DFT results

cubic Mg3 S4 Zn1 (P-43m) / Boltzmann equation in r²SCAN / lattice thermal conductivity anisotropy ratio κ_max/κ_min at 300 K (BTE, r2SCAN): 1.00 / 300 K lattice thermal conductivity (LTC) in the lowest-κ direction from r2SCAN Boltzmann transport calculations: 17.72 W m⁻¹ K⁻¹ / r2SCAN average phonon linewidth-to-frequency ratio at 300 K: 0.8 % / lattice thermal conductivity (κxx + κyy + κzz)/3 at 300 K (r2SCAN, BTE): 17.72 W m⁻¹ K⁻¹
orthorhombic gadolinium scandium oxide / Boltzmann equation in r²SCAN (remark: without scattering by spins) / lattice thermal conductivity anisotropy ratio κ_max/κ_min at 300 K (BTE, r2SCAN): 1.18 / 300 K lattice thermal conductivity (LTC) in the lowest-κ direction from r2SCAN Boltzmann transport calculations: 3.59 W m⁻¹ K⁻¹ / lattice thermal conductivity (κxx + κyy + κzz)/3 at 300 K (r2SCAN, BTE): 3.95 W m⁻¹ K⁻¹ / mean phonon thermal conductivity κph at 300 K and 20 nm grain size calculated with the r2SCAN functional: 1.89 W m⁻¹ K⁻¹ [measured: thermal conductivity 3.5 W/(m K) (350 K, 3-omega)]
tetragonal Cu3 Sb1 Te4 (I-42m) / Boltzmann equation in r²SCAN+rVV10 (remark: without scattering by electrons; metallic, and in good metals electrons carry most of the heat; the lattice part leaves out scattering by electrons, so may be too high) / lattice thermal conductivity anisotropy ratio κ_max/κ_min at 300 K (BTE, r2SCAN): 1.26 / 300 K lattice thermal conductivity (LTC) in the lowest-κ direction from r2SCAN Boltzmann transport calculations: 4.99 W m⁻¹ K⁻¹ / average κ_lat (r2SCAN+vdW, 300 K): 5.87 W m⁻¹ K⁻¹ [measured: Cu3 Sb1 Te4 (phase not stated): thermal conductivity 5 W/(m K) (300 K)]
tetragonal Al4 Cd1 Mn1 S8 (P-4) / Boltzmann equation in r²SCAN+rVV10 (remark: without scattering by spins) / lattice thermal conductivity anisotropy ratio κ_max/κ_min at 300 K (BTE, r2SCAN): 1.15 / 300 K lattice thermal conductivity (LTC) in the lowest-κ direction from r2SCAN Boltzmann transport calculations: 5.34 W m⁻¹ K⁻¹ / average κ_lat (r2SCAN+vdW, 300 K): 5.88 W m⁻¹ K⁻¹
rhombohedral Al6 C3 N2 (R-3m) / Boltzmann equation in r²SCAN (remark: without scattering by electrons) / lattice thermal conductivity anisotropy ratio κ_max/κ_min at 300 K (BTE, r2SCAN): 1.64 / 300 K lattice thermal conductivity (LTC) in the lowest-κ direction from r2SCAN Boltzmann transport calculations: 27.34 W m⁻¹ K⁻¹ / orientationally averaged κ_lat at 300 K from r2SCAN: 39.1 W m⁻¹ K⁻¹
BaMnTeO6 (P312) / Boltzmann equation in r²SCAN (remark: without scattering by spins) / lattice thermal conductivity anisotropy ratio κ_max/κ_min at 300 K (BTE, r2SCAN): 2.02 / 300 K lattice thermal conductivity (LTC) in the lowest-κ direction from r2SCAN Boltzmann transport calculations: 4.84 W m⁻¹ K⁻¹ / orientationally averaged κ_lat at 300 K from r2SCAN: 8.14 W m⁻¹ K⁻¹
monoclinic Cu2 Se3 Si1 (Cc) / Boltzmann equation in r²SCAN+rVV10 / lattice thermal conductivity anisotropy ratio κ_max/κ_min at 300 K (BTE, r2SCAN): 1.09 / 300 K lattice thermal conductivity (LTC) in the lowest-κ direction from r2SCAN Boltzmann transport calculations: 3.79 W m⁻¹ K⁻¹ / average phonon broadening relative to mode frequency at 300 K from the BTE with the r2SCAN functional: 3.30 % / lattice thermal conductivity (κxx + κyy + κzz)/3 at 300 K (r2SCAN, BTE): 3.94 W m⁻¹ K⁻¹
Mg3HgSe4 (P-43m) / Boltzmann equation in r²SCAN+rVV10 / lattice thermal conductivity anisotropy ratio κ_max/κ_min at 300 K (BTE, r2SCAN): 1.00 / 300 K lattice thermal conductivity (LTC) in the lowest-κ direction from r2SCAN Boltzmann transport calculations: 3.09 W m⁻¹ K⁻¹ / average frequency-normalised phonon broadening at 300 K from r2SCAN including dispersion interactions: 1.8 % / lattice thermal conductivity (κxx + κyy + κzz)/3 at 300 K (r2SCAN, BTE): 3.09 W m⁻¹ K⁻¹
AgCu2AsTe4 (I-42m) / Boltzmann equation in r²SCAN (remark: without scattering by electrons) / lattice thermal conductivity anisotropy ratio κ_max/κ_min at 300 K (BTE, r2SCAN): 1.37 / 300 K lattice thermal conductivity (LTC) in the lowest-κ direction from r2SCAN Boltzmann transport calculations: 2.14 W m⁻¹ K⁻¹ / lattice thermal conductivity (κxx + κyy + κzz)/3 at 300 K (r2SCAN, BTE): 2.67 W m⁻¹ K⁻¹
cubic Cd1 Hg3 Te4 (P-43m) / Boltzmann equation in r²SCAN+rVV10 (remark: without scattering by electrons) / lattice thermal conductivity anisotropy ratio κ_max/κ_min at 300 K (BTE, r2SCAN): 1.00 / 300 K lattice thermal conductivity (LTC) in the lowest-κ direction from r2SCAN Boltzmann transport calculations: 0.57 W m⁻¹ K⁻¹ / average κ_lat (r2SCAN+vdW, 300 K): 0.57 W m⁻¹ K⁻¹
monoclinic As1 Hg2 Sb3 Sn2 (C2) / Boltzmann equation in r²SCAN+rVV10 (remark: without scattering by electrons; metallic, and in good metals electrons carry most of the heat; the lattice part leaves out scattering by electrons, so may be too high) / lattice thermal conductivity anisotropy ratio κ_max/κ_min at 300 K (BTE, r2SCAN): 1.17 / 300 K lattice thermal conductivity (LTC) in the lowest-κ direction from r2SCAN Boltzmann transport calculations: 0.73 W m⁻¹ K⁻¹ / average κ_lat (r2SCAN+vdW, 300 K): 0.789 W m⁻¹ K⁻¹
rhombohedral Ga1 In1 O2 (R-3m) / Boltzmann equation in r²SCAN (remark: without scattering by electrons; metallic, and in good metals electrons carry most of the heat; the lattice part leaves out scattering by electrons, so may be too high) / lattice thermal conductivity anisotropy ratio κ_max/κ_min at 300 K (BTE, r2SCAN): 1.68 / 300 K lattice thermal conductivity (LTC) in the lowest-κ direction from r2SCAN Boltzmann transport calculations: 12.74 W m⁻¹ K⁻¹ / lattice thermal conductivity (κxx + κyy + κzz)/3 at 300 K (r2SCAN, BTE): 18.51 W m⁻¹ K⁻¹
cubic MgTe (magnesium telluride) (F-43m) / Boltzmann equation in r²SCAN+rVV10 / lattice thermal conductivity anisotropy ratio κ_max/κ_min at 300 K (BTE, r2SCAN): 1.00 / 300 K lattice thermal conductivity (LTC) in the lowest-κ direction from r2SCAN Boltzmann transport calculations: 15.24 W m⁻¹ K⁻¹ / average frequency-normalised phonon broadening at 300 K from r2SCAN including dispersion interactions: 0.8 % / lattice thermal conductivity (κxx + κyy + κzz)/3 at 300 K (r2SCAN, BTE): 15.24 W m⁻¹ K⁻¹
monoclinic Ir1 La2 O6 (P2₁/c) / Boltzmann equation in r²SCAN (remark: without scattering by spins) / lattice thermal conductivity anisotropy ratio κ_max/κ_min at 300 K (BTE, r2SCAN): 1.30 / 300 K lattice thermal conductivity (LTC) in the lowest-κ direction from r2SCAN Boltzmann transport calculations: 2.76 W m⁻¹ K⁻¹ / lattice thermal conductivity (κxx + κyy + κzz)/3 at 300 K (r2SCAN, BTE): 3.07 W m⁻¹ K⁻¹
hexagonal C1 Tb2 Te1 (P6₃/mmc) / Boltzmann equation in r²SCAN (remark: without scattering by electrons; metallic, and in good metals electrons carry most of the heat; the lattice part leaves out scattering by electrons, so may be too high) / lattice thermal conductivity anisotropy ratio κ_max/κ_min at 300 K (BTE, r2SCAN): 1.05 / 300 K lattice thermal conductivity (LTC) in the lowest-κ direction from r2SCAN Boltzmann transport calculations: 5.42 W m⁻¹ K⁻¹ / lattice thermal conductivity (κxx + κyy + κzz)/3 at 300 K (r2SCAN, BTE): 5.60 W m⁻¹ K⁻¹ / mean phonon thermal conductivity κph at 300 K and 20 nm grain size calculated with the r2SCAN functional: 2.96 W m⁻¹ K⁻¹
triclinic O10 Sn4 Ti1 (P-1) / Boltzmann equation in r²SCAN / lattice thermal conductivity anisotropy ratio κ_max/κ_min at 300 K (BTE, r2SCAN): 1.33 / 300 K lattice thermal conductivity (LTC) in the lowest-κ direction from r2SCAN Boltzmann transport calculations: 16.56 W m⁻¹ K⁻¹ / average phonon broadening relative to mode frequency at 300 K from the BTE with the r2SCAN functional: 1.23 % / orientationally averaged κ_lat at 300 K from r2SCAN: 19.3 W m⁻¹ K⁻¹
rhombohedral Cr1 Mg2 S8 Sc3 (R-3m) / Boltzmann equation in r²SCAN (remark: without scattering by spins) / lattice thermal conductivity anisotropy ratio κ_max/κ_min at 300 K (BTE, r2SCAN): 1.02 / 300 K lattice thermal conductivity (LTC) in the lowest-κ direction from r2SCAN Boltzmann transport calculations: 11.51 W m⁻¹ K⁻¹ / orientationally averaged κ_lat at 300 K from r2SCAN: 11.6 W m⁻¹ K⁻¹
trigonal La3 N2 Se1 (P-3m1) / Boltzmann equation in r²SCAN (remark: without scattering by electrons; metallic, and in good metals electrons carry most of the heat; the lattice part leaves out scattering by electrons, so may be too high) / lattice thermal conductivity anisotropy ratio κ_max/κ_min at 300 K (BTE, r2SCAN): 1.12 / 300 K lattice thermal conductivity (LTC) in the lowest-κ direction from r2SCAN Boltzmann transport calculations: 4.84 W m⁻¹ K⁻¹ / orientationally averaged κ_lat at 300 K from r2SCAN: 5.03 W m⁻¹ K⁻¹
rhombohedral Co1 F6 Pt1 (R-3) / Boltzmann equation in r²SCAN (remark: without scattering by spins) / lattice thermal conductivity anisotropy ratio κ_max/κ_min at 300 K (BTE, r2SCAN): 1.46 / 300 K lattice thermal conductivity (LTC) in the lowest-κ direction from r2SCAN Boltzmann transport calculations: 8.80 W m⁻¹ K⁻¹ / orientationally averaged κ_lat at 300 K from r2SCAN: 10.16 W m⁻¹ K⁻¹
monoclinic Ca2 La1 O6 Ru1 (Pc) / Boltzmann equation in r²SCAN (remark: without scattering by spins) / lattice thermal conductivity anisotropy ratio κ_max/κ_min at 300 K (BTE, r2SCAN): 1.03 / 300 K lattice thermal conductivity (LTC) in the lowest-κ direction from r2SCAN Boltzmann transport calculations: 2.12 W m⁻¹ K⁻¹ / orientationally averaged κ_lat at 300 K from r2SCAN: 2.16 W m⁻¹ K⁻¹
cubic Gd1 Rh1 Te1 (F-43m) / Boltzmann equation in r²SCAN (remark: without scattering by spins) / lattice thermal conductivity anisotropy ratio κ_max/κ_min at 300 K (BTE, r2SCAN): 1.00 / 300 K lattice thermal conductivity (LTC) in the lowest-κ direction from r2SCAN Boltzmann transport calculations: 4.86 W m⁻¹ K⁻¹ / orientationally averaged κ_lat at 300 K from r2SCAN: 4.86 W m⁻¹ K⁻¹
rhombohedral Sn2 Te3 (R-3m) / Boltzmann equation in r²SCAN+rVV10 (remark: without scattering by electrons; metallic, and in good metals electrons carry most of the heat; the lattice part leaves out scattering by electrons, so may be too high) / lattice thermal conductivity anisotropy ratio κ_max/κ_min at 300 K (BTE, r2SCAN): 2.94 / κ_lat along the lowest-conductivity axis (T = 300 K, r2SCAN+rVV10): 0.779 W m⁻¹ K⁻¹ / lattice thermal conductivity (κxx + κyy + κzz)/3 at 300 K (r2SCAN, BTE): 1.79 W m⁻¹ K⁻¹
tetragonal O1 V8 (P4₂/mnm) / Boltzmann equation in r²SCAN+rVV10 (remark: without scattering by electrons; metallic, and in good metals electrons carry most of the heat; the lattice part leaves out scattering by electrons, so may be too high) / lattice thermal conductivity anisotropy ratio κ_max/κ_min at 300 K (BTE, r2SCAN): 1.98 / 300 K lattice thermal conductivity (LTC) in the lowest-κ direction from r2SCAN Boltzmann transport calculations: 31.03 W m⁻¹ K⁻¹ / lattice thermal conductivity (κxx + κyy + κzz)/3 at 300 K (r2SCAN, BTE): 41.15 W m⁻¹ K⁻¹ / r²SCAN+rVV10 κl,avg at T = 300 K and grain size d = 20 nm: 11.18 W m⁻¹ K⁻¹
tetragonal Al1 Cu1 S4 Zn2 (I-42m) / Boltzmann equation in r²SCAN / lattice thermal conductivity anisotropy ratio κ_max/κ_min at 300 K (BTE, r2SCAN): 1.01 / 300 K lattice thermal conductivity (LTC) in the lowest-κ direction from r2SCAN Boltzmann transport calculations: 12.13 W m⁻¹ K⁻¹ / r2SCAN average phonon linewidth-to-frequency ratio at 300 K: 2.4 % / lattice thermal conductivity (κxx + κyy + κzz)/3 at 300 K (r2SCAN, BTE): 12.18 W m⁻¹ K⁻¹